First-principles data

| Formula | Symmetry | Functional | Shear modulus (isotropic average) [GPa] | E (polycrystalline average) [GPa] | Poisson coefficient ν in the isotropic approximation | Elastic stiffness coefficient c11 [GPa] | Elastic stiffness coefficient c12 [GPa] | Elastic stiffness coefficient c13 [GPa] | measured |
|---|---|---|---|---|---|---|---|---|---|
| potassium fluoride (KF) | No. 225 | BLYP | 16.7 | 41.9 | 0.252 | 56.8 | 13.9 | 13.9 | shear modulus 16.41 GPa (rock salt, 300 K, Hill average of single-crystal constants, ultrasonic pulse), Young's modulus 41 GPa, Poisson's ratio 0.28, C11 65.8 GPa (rock salt, single crystal), C12 14.6 GPa (NaCl structure, single crystal, 298 K, adiabatic, ultrasonic) |
| zinc-blende cadmium telluride | - | revTPSS | 13.0 | 35.0 | 0.345 | 48.0 | 32.4 | 32.4 | shear modulus 14 GPa (polycrystal, 298 K), Young's modulus 36.5 GPa, Poisson's ratio 0.41 (zincblende), C11 53.5 GPa (cubic), C12 36.81 GPa (zincblende, 298 K) |
| hcp thallium | - | r2SCAN+rVV10 | 6.73 | 19.0 | 0.414 | 42.6 | 34.8 | 30.2 | shear modulus 5.3 GPa (single crystal, Hill average of measured single-crystal constants), Young's modulus 7.8 GPa, Poisson's ratio 0.46 (hcp), C11 41.9 GPa (α-Tl, hcp), C12 35.4 GPa (alpha, hcp, single crystal, 295 K, adiabatic), C13 29 GPa (single crystal, 300 K) |
| cubic barium fluoride | - | revPBE | 22.1 | 57.3 | 0.297 | 80.3 | 30.4 | 30.4 | shear modulus 25.1 GPa (fluorite), Young's modulus 65.6 GPa (295 K, Hill average of single-crystal elastic constants), Poisson's ratio 0.31 (cubic, polycrystal, 293 K), C11 91.99 GPa (single crystal, 298 K), C12 42 GPa (300 K) |